| Crystal | Space group | Method | Remark | Calculated energy gap [eV] | measured |
|---|---|---|---|---|---|
| Ag$_4$TeSe$_2$ | P1, triclinic | GW (G0W0@r2SCAN) | - | 0.87 | - |
| Cd$_2$Pb$_2$As$_3$P | C2, monoclinic | r2SCAN+rVV10 | - | 0.00 | - |
| Sc$_2$OSe$_2$ | Pnma, orthorhombic | DFT (r2SCAN) | - | 1.53 | - |
| BaIBr | Pnma, orthorhombic | hybrid DFT (HSE06) | - | 4.44 | band gap = 5.58 eV (measured exciton peak) |
| defect chalcopyrite CdIn2Te4 | I-4 | HSE06+D3 | - | 1.72 | band gap = 1.27 eV (optical absorption) |
| PbFCl-type ZrOS | - | hybrid DFT (HSE06) | - | 1.66 | - |
| Cu2SiTe3 | Cc | hybrid DFT (HSE06) | - | 0.88 | - |
| CuZn$_2$GaTe$_4$ | I$\bar{4}$2m, tetragonal | hybrid DFT (HSE06) | - | 1.77 | - |
| MgAs$_2$O$_6$ | P$\bar{3}$1m, trigonal | hybrid DFT (HSE06) | - | 5.29 | - |
| CsAgP$_2$O$_6$ | P2$_1$/c, monoclinic | DD-r2SCANH with spin-orbit coupling | - | 7.18 | - |
| Zn$_3$MnSe$_4$ | P$\bar{4}$3m, cubic | hybrid DFT (HSE06) | - | 2.47 | - |
| BaSrYSbO$_6$ | F$\bar{4}$3m, cubic | hybrid DFT (HSE06) | - | 5.61 | - |
| NaGaS$_2$ | I$\bar{4}$2d, tetragonal | hybrid DFT (HSE06) | - | 3.80 | - |
| Cs$_2$AgMnCl$_6$ | I4/mmm, tetragonal | hybrid DFT (HSE06) | - | 1.19 | - |
| rock-salt YBi | Fm-3m | r2SCAN+D4 | - | 0.00 | band gap = 0 eV (metallic, no gap) |
| Ho$_2$CTe | P6$_3$/mmc, hexagonal | hybrid DFT (HSE06) | 4f levels left out | 0.00 | - |